Computed values

Within r2SCAN+U, MgFeSi2O6 in C2/c is found to have a calculated direct gap E_g^dir of 2.97 eV.

KNaO in P4/nmm was studied in r²SCAN, where its calculated direct gap E_g^dir equals 3.14 eV.

Ba3P14 in P21/c was studied in r²SCAN, where its calculated direct gap E_g^dir equals 2.10 eV.

SnV4O12 in C2 was studied in r²SCAN, where its calculated direct gap E_g^dir equals 3.15 eV and its calculated E_gap with SO coupling equals 3.05 eV.

Within r2SCAN+rVV10, BiCdO2Cl in P21/m is found to have a calculated direct gap E_g^dir of 3.57 eV and a calculated E_gap with SO coupling of 3.37 eV.

double perovskite La2CoIrO6 was studied in r2SCAN+U, where its calculated direct gap E_g^dir equals 0.23 eV. Experiment gives it a band gap of 0.26 eV (thermal activation of resistivity).

ZnMoO4 in P21/c was studied in r²SCAN, where its calculated direct gap E_g^dir equals 3.70 eV. In the lab, ZnMoO4 (wolframite, P2/c) shows a band gap of 3.22 eV.

Within r2SCAN+rVV10, Ge2(BF4)F3 in Pnma is found to have a calculated direct gap E_g^dir of 5.20 eV.

CoGe2F6 in C2/c was studied in r2SCAN+U, where its calculated direct gap E_g^dir equals 3.89 eV.

Cu2ZnIn2S5 in Cm was studied in r²SCAN, where its calculated direct gap E_g^dir equals 0.32 eV.

YCuZnAs2 in P3m1 was studied in r²SCAN, where its calculated direct gap E_g^dir equals 0.78 eV.

Within r²SCAN, Sn6SiO8 in F-43m is found to have a calculated direct gap E_g^dir of 2.07 eV and a calculated E_gap with SO coupling of 1.74 eV.

Within r²SCAN, MgAu2O4 in I41/a is found to have a calculated direct gap E_g^dir of 1.86 eV and a calculated E_gap with SO coupling of 1.71 eV.

W2MoTe6 in P3m1 was studied in r2SCAN+rVV10, where its calculated direct gap E_g^dir equals 0.96 eV and its calculated E_gap with SO coupling equals 0.73 eV.

Within r²SCAN, Sc2CrTeO8 in Cmmm is found to have a calculated direct gap E_g^dir of 0.58 eV and a calculated E_gap with SO coupling of 0.55 eV.

Within r²SCAN, KNaTiO3 in C2/c is found to have a calculated direct gap E_g^dir of 4.17 eV.